Computed values

Calculations on NaBaAgVSe4 (space group I-4) with optB88-vdW yield a net magnetization of 0.1 Bohr magnetons per atom. With rMS-RPBEl, we obtain for Cs4Au2SbP (space group Amm2) a harmonic average of the effective mass of holes over crystal directions of 1.081 m₀. With DFT (PBEsol), we obtain for SrGa2O4 (space group Fd-3m) (on the lattice of SrSc2O4) a static dielectric constant ε_0 of 24. Experiment gives unstrained SrGa2O4 (phase not stated) a static permittivity of 9.2 (ceramic, at microwave frequency, sintered at 1275 C). With r2SCAN meta-GGA, we obtain for SrMg5 (space group P6/mmm) a ΔH_f of 0.0 eV per atom. Calculations on MnAlH6 (space group R-3) with HSE03 (remark: doubtful: it relaxed to a cell whose proportions differ from the given one's by over 8%) yield a calculated E_g of 0.0 eV. With r2SCAN+rVV10, we obtain for CdPtF6 (space group R-3) an atomic volume of 13 A^3/atom. In experiments on CdPtF6 (R-3), the volume is 13.82 Å³/atom (diffraction). With rev-vdW-DF2, we obtain for NbAs (space group I41md) (+2.4% biaxial strain in the (100) plane) (remark: without LO-TO splitting) a highest-frequency Γ mode without LO–TO splitting of 256 1/cm. Experiment gives unstrained NbAs (non-centrosymmetric body-centred tetragonal (NbAs type), I41md) a highest zone-centre phonon of 268.2 cm⁻¹ (single crystal, 300 K, polarized micro-Raman). With r2SCAN meta-GGA, we obtain for In7P2As2Sb3 (space group I-4m2) a ΔH_f of -0.3 eV per atom. Calculations on NbCuZn (space group P-6m2) with revTPSS yield an atomic volume of 14 A^3/atom. With r2SCAN meta-GGA, we obtain for Mn2OSe (space group Fdd2) a harmonic average of the effective mass of holes over crystal directions of 2.218 m₀ and a maximum site-projected spin moment of 4.013 μB. With DFT (PBEsol), we obtain for Y2NiZnSi2 (space group Pmm2) a lowest zone-center optical phonon frequency (negative if imaginary) of 110.2 1/cm. With DFT (PBEsol), we obtain for rhombohedral perovskite KNbO3 a static dielectric constant ε_0 of 44. When KNbO3 (perovskite, Amm2) is measured, the static permittivity is 700 (298 K). Calculations on Al2AsBi (space group R3m) with PET-OMat-S (machine-learned potential) yield an atomic volume of 28 A^3/atom. With r2SCAN meta-GGA, we obtain for HfTaAsP (space group P-6m2) a DOS within ~0.2 eV of E_F of 0.398 states/eV per atom. With PET-OMat-S (machine-learned potential), we obtain for V3Zn (space group P4/mmm) a VRH shear modulus G of 50.45 GPa, a VRH Young's modulus of 136.0 GPa, a c11 of 228.9 GPa, a c12 of 125.4 GPa, a c13 of 116.4 GPa and a c33 of 180.9 GPa. Calculations on Ti2CuAl (space group Pmmm) with DFT-LDA yield an atomic volume of 14 A^3/atom. With MACE-MPA-0+D3(BJ) (machine-learned potential), we obtain for BaLa2TiO6 (space group R3) a bulk modulus B of 101 GPa. With DFT (PBEsol), we obtain for ordered VGe0.75Sn0.25 (space group R3m) a ΔH_f of 0.1 eV per atom. Calculations on Mg2ScAg (space group P4/mmm) with DFT (PBEsol) yield a DOS within ~0.4 eV of E_F of 0.727 states/eV per atom and a Γ-point frequency of the computational cell's topmost phonon branch of 329.0 1/cm. Calculations on Ga2SiS (space group I-42d) with MACE-MPA-0 (machine-learned potential) yield a ΔH_f of -0.3 eV per atom. Calculations on Hf2Mo (space group P4/mmm) with r2SCAN meta-GGA yield a ρλ along the c-axis of 16.71 10⁻¹⁶ Ω m². With vdW-DF-cx, we obtain for CsMnSe2 (space group I-4m2) a net magnetization of 1.0 Bohr magnetons per atom. Calculations on Ti2Rh2Co3Ni (space group Fmmm) (-1.2% uniaxial strain along [001]) with DFT (PBEsol) yield a DOS within ~0.2 eV of E_F of 1.124 states/eV per atom, an E_strain of 1.245 meV/atom and a σ_uniaxial (tensile > 0) of -2.869 GPa. Calculations on SrMgRh2Ge2 (space group P-3m1) with PET-OMat-S (machine-learned potential) yield a bulk modulus B of 75 GPa.